With r2SCAN+rVV10, we obtain for LiBe$_{2}$F$_{5}$ (#4) a heat of formation of -3.43 eV/atom.
As measured, AuSb2 (Pa-3) has a volume of 24.60 Å³/atom (diffraction). With r2SCAN, we obtain for pyrite-type AuSb$_{2}$ a volume per atom of 25.4 A^3/atom.
With r2SCAN, we obtain for NbNi$_{2}$Si$_{2}$ (#139) a net magnetization of 0.00 μ_B/atom.
Calculations on Na2Li3Hg2Bi5 (I4mm) with r2SCAN yield a volume per atom of 25.8 A^3/atom.